First-principles data

When Y5Rh15B4 [P4/mmm] is calculated with DFT (r2SCAN), the average volume per atom is 15 Å³ per atom.
We ran DFT (r2SCAN) on La2Ir4InSn3 [P-4m2] and found that its average volume per atom is 22 Å³ per atom.
We ran DFT (r2SCAN) on Mg16PdAl12 [R3m] and found that its average volume per atom is 19 Å³ per atom.
We ran DFT (r2SCAN) on Zr2RhZn [Amm2] and found that its average volume per atom is 18 Å³ per atom.
When NaCaScCl6 [P-31c] is calculated with r2SCAN+rVV10, the average volume per atom is 26 Å³ per atom.
We ran r2SCAN+rVV10 on C8H14CuN4O8 [P21/c] and found that its average volume per atom is 9 Å³ per atom.
When Ti2Pd9Ag [P4/mmm] is calculated with DFT (r2SCAN), the average volume per atom is 15 Å³ per atom.
When Ba8Sn2Bi [C2/m] is calculated with DFT (r2SCAN), the average volume per atom is 49 Å³ per atom.
We ran DFT (r2SCAN) on HfFeB2 [Pnma] and found that its average volume per atom is 10 Å³ per atom.
When C16H15ClN2O [P-1] is calculated with r2SCAN+rVV10, the average volume per atom is 10 Å³ per atom.
When Zn2NiV3O8 [C2] is calculated with r2SCAN+U, the average volume per atom is 10 Å³ per atom.
When Sc4Pd2CuAu [R-3m] is calculated with DFT (r2SCAN), the average volume per atom is 18 Å³ per atom.
When cubic CsMnCl3 is calculated with r2SCAN+U+rVV10, the average volume per atom is 26 Å³ per atom. Experimentally, CsMnCl3 (R3m) has a volume of 28.11 Å³/atom (diffraction).
We ran r2SCAN+rVV10 on Sr6P2NBr3 [C2/m] and found that its average volume per atom is 29 Å³ per atom.
When V4GaAlN2 [P-6m2] is calculated with DFT (r2SCAN), the average volume per atom is 12 Å³ per atom.
We ran DFT (r2SCAN) on Sc6RhIn5 [Cmmm] and found that its average volume per atom is 21 Å³ per atom.
We ran DFT (r2SCAN) on La2Ta3O8S2 [Pnnm] and found that its average volume per atom is 15 Å³ per atom.
We ran DFT (r2SCAN) on Cu3Au2Zn6 [Imm2] and found that its average volume per atom is 14 Å³ per atom.
When Sr2LaPt4Ga3 [P-4m2] is calculated with DFT (r2SCAN), the average volume per atom is 22 Å³ per atom.
We ran r2SCAN+U on CdNiF6 [R-3] and found that its average volume per atom is 12 Å³ per atom.
When Tl2UPuSe4 [P2/m] is calculated with r2SCAN+rVV10, the average volume per atom is 30 Å³ per atom.
We ran DFT (r2SCAN) on Li4Tm3YSe8 [R-3m] and found that its average volume per atom is 23 Å³ per atom.
We ran DFT (r2SCAN) on KCuPdS5 [P21/m] and found that its average volume per atom is 21 Å³ per atom.
When Na2TlGaSe4 [I-42m] is calculated with r2SCAN+rVV10, the average volume per atom is 24 Å³ per atom.